Calculated properties

Measurements on Li (Im-3m) find a volume of 21.61 Å³/atom (293 K, diffraction). We ran PET-OMAD-S (machine-learned potential) on body-centered cubic lithium and found that its average volume per atom is 20.2 Å³ per atom.
When AlB2-type scandium diboride is calculated with DFT-LDA, the DOS within ~0.2 eV of E<sub>F</sub> is 0.309 states/eV per atom and the average Fermi velocity is 6.006 10⁵ m/s.